Formula  Symmetry  Method  Result  expt.
MoCa3N4  Pmn2_1  r2SCAN  energy spacing of the two uppermost valence bands 0.00 eV  -
C12H18N4O6  P21/c  r²SCAN+rVV10 shifted to the HSE06 gap  static refractive index n(0) 1.77; ε∞ 3.12; index of refraction n for 589 nm light 1.87; long-wavelength birefringence 0.365; birefringence (λ = 589 nm) 0.516; Abbe number Vd 8.1  -
Rh4ZrCa3  P4/mmm  r2SCAN  E_form -0.50 eV atom⁻¹  -
Ca2CeTaN4  P2/m  r2SCAN  partial DOS of Ca 3d states at EF per eV and Ca atom 0.21; partial DOS of Ce 5d states at EF per eV and Ce atom 0.21; partial DOS of Ce 4f states at EF per eV and Ce atom 1.60; partial DOS of Ta 5d states at EF per eV and Ta atom 0.37; partial DOS of N 2p states at EF per eV and N atom 0.059  -
ZrWRh6  P4/mmm  r2SCAN  electric field gradient Vzz at Zr -0.72 ×10²¹ V/m²; asymmetry parameter η of the Zr EFG tensor 0.00; Zr quadrupolar coupling magnitude 3.05 MHz; highest ν_NQR(Zr) 0.915 MHz; electric field gradient Vzz at W 2.35 ×10²¹ V/m²; asymmetry parameter η of the W EFG tensor 0.00  -
CrCs2H4F10  P2_1/c  r²SCAN+U  average partial charge on cesium by Bader partitioning 0.96 e; average partial charge on chromium by Bader partitioning 2.33 e; average partial charge on hydrogen by Bader partitioning 0.75 e; average partial charge on fluorine by Bader partitioning -0.72 e  -
InRhLa  C2/m  r2SCAN  ωp 2.87 eV; Fermi-surface rms average of vF 3.83 ×10⁵ m/s; resistivity–mean free path product (ρλ) 24.2 ×10⁻¹⁶ Ω m²; lowest Drude plasma frequency 2.28 eV; largest principal plasma frequency 3.17 eV; product of bulk resistivity and mean free path (ρ0λ) along the optimal axis 20.1 ×10⁻¹⁶ Ω m²  -
wurtz-stannite CdAg2GeS4  -  r2SCAN  G-modulus 15.7 GPa; Young's modulus 43.3 GPa; Poisson's coefficient ν 0.38; D_calc 4.78 g/cm³; bulk modulus of elasticity 58.4 GPa; elastic anisotropy (universal index) 0.33  density 4.8334 g/cm³ (orthorhombic, Pmn2_1, X-ray density)
Bi3CeTl3S8  R-3m  r²SCAN+rVV10 shifted to the HSE06 gap  computed blueshift of the absorption onset from the bandgap 0.48 eV; lowest photon energy with direct absorption coefficient α_dir ≥ 10 μm⁻¹ 2.75 eV; direct absorption coefficient at 589 nm 3.2 per μm; ideal solar cell efficiency for a 0.5 μm thick absorber with direct absorption only 19.8 %  -
Zr6TiPd  I4/mmm  r2SCAN  incompressibility 100 GPa  -
FeWB  P-62m  r2SCAN  highest spin moment in any atom-centred sphere 1.81 μB  FeWB (Pnma): ordered moment 0.8 μB (for Fe, 8 K, neutron powder diffraction)
Zn4Pd2Zr3  Cccm  r2SCAN  electric field gradient Vzz at Pd 9.33 ×10²¹ V/m²; asymmetry parameter η of the Pd EFG tensor 0.04; Pd quadrupolar coupling magnitude 149 MHz; highest ν_NQR(Pd) 44.6 MHz  -
CsTa2S4  Pnnm  r²SCAN+rVV10  E_form -1.40 eV atom⁻¹  -
C10H11N3O3  P-1  r²SCAN+rVV10  2p-projected electron count per N site in the occupied bands 2.9; centroid of the occupied N 2p PDOS (E_VBM = 0) -5.05 eV  -
Sr2GeO4 (strontium orthogermanate)  P2_1/c  r2SCAN  G-modulus 43.2 GPa; Young's modulus 111 GPa; Poisson's coefficient ν 0.29; D_calc 4.96 g/cm³; bulk modulus of elasticity 87.4 GPa; elastic anisotropy (universal index) 0.34  -
ZrTeSe2  P2_1/m  r²SCAN+rVV10  4d-projected electron count per Zr site in the occupied bands 2.8; 5s-projected electron count per Te site in the occupied bands 1.9; normalized first moment of the occupied Te 5s projected density of states about EF -10.93 eV; 5p-projected electron count per Te site in the occupied bands 4.0; normalized first moment of the occupied Te 5p projected density of states about EF -2.75 eV; 4p-projected electron count per Se site in the occupied bands 4.5  -